Calculated properties

MoSn2 in #180; HSE06 (remark: doubtful: the step to a band edge, which was taken from another method's bands, may not hold here); computed E_gap 0.69 eV
scandium monoselenide in #225, lattice fixed to that of ScS; GGA-PBEsol; N(E) within ~0.2 eV of EF 0.472 states/eV per atom; average Fermi velocity 7.880 10⁵ m/s; Hill shear modulus 63.66 GPa; Hill-averaged Young's modulus 168.9 GPa; elastic constant C11 405.2 GPa; elastic constant C12 40.43 GPa
Ca3TiCAs2 in #187; GGA-PBEsol; N(E) within ~0.2 eV of EF 1.059 states/eV per atom
α-tungsten(VI) oxide in #129; r²SCAN (remark: doubtful: it includes the strain energy of another functional's geometry); ΔEf -2.30 eV atom⁻¹; vs experiment: WO3 (P21/c): formation enthalpy -200.84 kcal/mol (298 K, yellow form)
Fe2NiB3 in #63; GGA-PBE; longest B–X distance (X = first-shell neighbor) 2.168 Å
NbWAs2P2 in #8, +3% strain along [001], no Poisson relaxation; PET-OMat-S (machine-learned potential); energy relative to the unstrained structure 11.49 meV/atom; applied uniaxial stress (σ > 0 for tension) 7.244 GPa
ordered CdSe0.8Te0.2 in #119; optB88-vdW; computed min. direct gap 0.260 eV; vs experiment: CdSe0.8Te0.2 (alloy, P63mc): band gap 1.56 eV (film, optical absorption)
wurtzite cadmium telluride; GGA-PBEsol; computed E_gap 0.50 eV; vs experiment: CdTe (P63mc): band gap 1.47 eV (film, UV-Vis absorption)
ordered Sn0.75Si0.25O2 in #10, lattice fixed to that of Sn3GeO8; GGA-PBE; mean nearest-neighbor separation 1.981 Å; mean distance d_avg of the 6 nearest atoms from the Si site 1.904 Å
Sr3HfTi2O9 in P4/mmm, +2% biaxial strain in the (001) plane; GGA-PBE; perpendicular strain ε⊥ along the (001) normal -0.978 %
SnSi2O6 in #5; rigid-ion Morse (force field); mean atomic volume 14.8 Å3/atom
fluorite thoria, biaxially strained by -1% in the (001) plane; r²SCAN (remark: without LO-TO splitting); maximum zone-center phonon frequency (no LO-TO splitting) 467 cm^-1; vs experiment: ThO2 (Fm-3m): highest zone-centre phonon 466 cm⁻¹ (by Raman spectroscopy, on a single crystal)
LaBiRu2O6 in #123; GGA-PBEsol; N(E) within ~0.2 eV of EF 0.804 states/eV per atom; spin polarisation in the vicinity of the Fermi level -24.00 %; maximum atom-resolved spin moment 0.354 μ_B
WC-type CrC in P-6m2; GGA-PBE; mean atomic volume 8.3 Å3/atom
Fe2CoNi in #123; PET-OMat-S (machine-learned potential); softest optical mode frequency at q = 0 (negative if unstable) 181.9 cm^-1
HfZr3O8 in C222; GGA-PBE; cell length a 5.697 Å; cell length b 10.73 Å; lattice constant c 5.697 Å; theoretical density 5.532 g/cm^3; mean nearest-neighbor separation 2.079 Å; smallest first-neighbour distance of hafnium 2.075 Å
ordered PbS0.5Se0.25Te0.25 in #10, biaxially strained by -0.5% in the (001) plane; HSE06; computed min. direct gap 0.574 eV
SnSi11 in #21, biaxially strained by +0.8% in the (001) plane; GFN1-xTB (tight binding); N(E) within ~0.4 eV of EF 0.510 states/eV per atom; energy relative to the unstrained structure 1.710 meV/atom; mean in-plane stress σ∥ (positive = tensile) 1.959 GPa
RbTiOSe in #25; GGA-PBEsol; N(E) within ~0.2 eV of EF 0.493 states/eV per atom; average Fermi velocity 1.812 10⁵ m/s; spin polarisation in the vicinity of the Fermi level 98.05 %; maximum atom-resolved spin moment 0.573 μ_B
ordered Sc0.8In0.2N in #12, biaxially strained by +1.6% in the (001) plane; GGA-PBE; cell length a 10.83 Å; cell length b 3.282 Å; lattice constant c 7.880 Å; theoretical density 5.003 g/cm^3; mean nearest-neighbor separation 2.236 Å; smallest first-neighbour distance of nitrogen 2.205 Å
BaCrSb2 in #139; GGA-PBE; cell length a 4.408 Å; lattice constant c 25.07 Å; theoretical density 5.902 g/cm^3; mean nearest-neighbor separation 3.043 Å; smallest first-neighbour distance of antimony 2.748 Å; longest Sb–X distance (X = first-shell neighbor) 3.117 Å
ordered Hf0.5Zr0.5N in #12, atomic ordering with C2/m symmetry; SevenNet-l3i5 (machine-learned potential); mean atomic volume 12.0 Å3/atom
Ag2MgGeS4 in I-4; GGA-PBEsol; CBM effective mass 0.17 m_0
VSSe in #156, biaxially strained by +0.8% in the (0001) plane; LDA (remark: doubtful); N(E) within ~0.2 eV of EF 0.808 states/eV per atom; maximum atom-resolved spin moment 0.002 μ_B